Calculated properties

HLE17 run on monoclinic V-Ir compound V9Ir (C2/m, no. 12) finished: density of states N(E) averaged over approximately E_F ± 0.2 eV = 1.242 states/eV per atom
SevenNet-0 (machine-learned potential) run on tetragonal Co-Pt-Ni compound CoPt5Ni4 (P4/mmm, no. 123) finished: volume = 13.4 Å³/atom
hybrid DFT (HSE06) run on cubic zirconium iridium boride Zr2Ir6B (Fm-3m, no. 225), (111)-oriented surface, 4.6 Å slab (remark: doubtful: it includes the strain energy of another functional's geometry) finished: surface energy per unit area = 2.61 J/m^2
DFT (r2SCAN) run on CsLiSeO4 (F-43m) (remark: doubtful) finished: m_h* (harmonic average over directions) = 2.801 m_0
PET-OMat-S (machine-learned potential) run on orthorhombic Mg-Sc-Zn compound MgSc3Zn (Cmcm, no. 63), (001)-oriented surface, 9.4 Å slab finished: surface energy per unit area = 0.97 J/m^2
r2SCAN+rVV10 run on rhombohedral Co-Pt-Ni compound Co2PtNi2 (R-3m, no. 166), (10-11)-oriented surface, 6.7 Å slab finished: theoretical bandgap = 0.00 eV
hybrid DFT (HSE06) run on rhombohedral Ir-Co compound IrCo (R-3m, no. 166), (0001)-oriented surface, 8.3 Å slab finished: density of states N(E) averaged over approximately E_F ± 0.2 eV = 0.343 states/eV per atom, DOS spin polarization near E_F = -20.47 %, maximum spin magnetic moment on a single atom = 2.236 μ_B
EAM (force field) run on rhombohedral Co-Pt-Ni compound Co2Pt2Ni3 (R3m, no. 160) finished: elastic constant C44 = 54.12 GPa, isotropic Poisson ratio (VRH) = 0.357, longitudinal wave speed c_L in a polycrystal = 4.402 km/s, transverse sound velocity v_t of the polycrystalline aggregate = 2.078 km/s, θ_D from the mean sound velocity = 303.9 K
DFT (r2SCAN) run on ScGaAl (P-6m2), Hf substituting for Sc, 1 in 12 finished: density of states N(E) averaged over approximately E_F ± 0.4 eV = 0.336 states/eV per atom
DFT-PBEsol run on wolframite-type MgWO4 (P2/c) finished: theoretical bandgap = 3.31 eV [expt.: band gap = 4.06 eV (wolframite, monoclinic)]
SCAN+rVV10 run on IrCo2Al3 (P4/mmm) finished: density of states N(E) averaged over approximately E_F ± 0.4 eV = 0.279 states/eV per atom, DOS spin polarization near E_F = 42.28 %, maximum spin magnetic moment on a single atom = 0.355 μ_B
DFT-PBEsol run on InGaF6 (R-3), (11-20) surface, 5.2 Å film finished: conduction band minimum below the vacuum level = 5.98 eV